Comparing methods with experiment: formation energy

As2S3 (P21/c). In the lab it is -91.6 kJ/mol, or -0.19 eV/atom (formation enthalpy, orpiment, 298.15 K) and -85.8 kJ/mol, or -0.178 eV/atom (formation enthalpy, α, orpiment, 298.15 K). Calculations give -0.217 eV/atom with SevenNet-0+D3(BJ) (machine-learned potential), -0.213 eV/atom with PBE+D3(BJ) and -0.151 eV/atom with HSE06+D3.

orthorhombic BaH2. Measurements give -41 kcal/mol, or -0.593 eV/atom (formation enthalpy, 298 K) and -171.5 kJ/mol, or -0.5925 eV/atom (formation enthalpy, orthorhombic, 298 K). Calculations give -0.605 eV/atom with PBE0, -0.564 eV/atom with MACE-MPA-0 (machine-learned potential), -0.661 eV/atom with r2SCAN+rVV10, -0.652 eV/atom with LDA, -0.511 eV/atom with PBE, -0.582 eV/atom with HSE06, -0.637 eV/atom with r2SCAN and -0.545 eV/atom with PBEsol.

antifluorite Na2Te. Measurements give -349.4 kJ/mol, or -1.207 eV/atom (formation enthalpy, 298 K) and -82 kcal/mol, or -1.19 eV/atom (formation enthalpy, CaF2 type, 298 K). Calculations give -0.939 eV/atom with PBE, -0.927 eV/atom with PBE+D3, -1.16 eV/atom with RPA, on the r2SCAN+rVV10 structure, -1.128 eV/atom with r2SCAN, -1.075 eV/atom with PBE0, -1.059 eV/atom with HSE06, -0.9 eV/atom with PBEsol and -0.95 eV/atom with rVV10.

KH2PO4 (I-42d). Measurements give -1568.3 kJ/mol, or -2.0318 eV/atom (formation enthalpy, 298 K), -1568 kJ/mol, or -2.032 eV/atom (formation enthalpy, 298.15 K, National Bureau of Standards evaluation), -1569 kJ/mol, or -2.033 eV/atom (formation enthalpy, 298 K) and -362.7 kcal/mol, or -1.966 eV/atom (formation enthalpy, 298 K, relative to white phosphorus). Calculations give -1.954 eV/atom with r2SCAN.

ZnI2 (P-3m1). Experiment gives -208 kJ/mol, or -0.719 eV/atom (formation enthalpy, CdI2 type). Calculations give -0.681 eV/atom with BEEF-vdW, -0.812 eV/atom with rVV10, -0.845 eV/atom with r2SCAN+rVV10, -0.826 eV/atom with PET-MAD-S 1.6+D3(BJ) (machine-learned potential), -0.8 eV/atom with LDA and -0.814 eV/atom with r2SCAN+D3(BJ).

rutile MgF2 (P42/mnm). Experiment gives -1124.2 kJ/mol, or -3.884 eV/atom (formation enthalpy, sellaite, 298 K). Calculations give -3.549 eV/atom with PBE, -3.506 eV/atom with SevenNet-0 (machine-learned potential), -3.523 eV/atom with PET-OMat (a learned potential that was trained on PBE), at its own relaxed structure and not DFT's, -3.681 eV/atom with rev-vdW-DF2, -3.481 eV/atom with revPBE+D3, -3.835 eV/atom with r2SCAN, -3.727 eV/atom with HSE06+D3 and -3.701 eV/atom with PBE0.

Sr3(AsO4)2 (R-3m). In the lab it is -800.7 kcal/mol, or -2.671 eV/atom (formation enthalpy, single crystal, 298 K), -3317.1 kJ/mol, or -2.6446 eV/atom (formation enthalpy, 298 K) and -761 kcal/mol, or -2.538 eV/atom (formation enthalpy, precipitated). Calculations give -2.272 eV/atom with PBE, -2.584 eV/atom with r2SCAN+rVV10, -2.369 eV/atom with PBEsol, -2.519 eV/atom with r2SCAN, -2.61 eV/atom with the RPA on formation and cohesion (on r2SCAN's orbitals), -2.465 eV/atom with rev-vdW-DF2, -2.365 eV/atom with HSE06 and -2.313 eV/atom with SevenNet-0 (machine-learned potential).

tetragonal LiMnO2. Measurements give -836.3 kJ/mol, or -2.167 eV per atom (formation enthalpy). Calculations give -2.16 eV/atom with r2SCAN+U, -2.186 eV/atom with r2SCAN, -2.198 eV/atom with r2SCANh and -2.04 eV/atom with HSE06.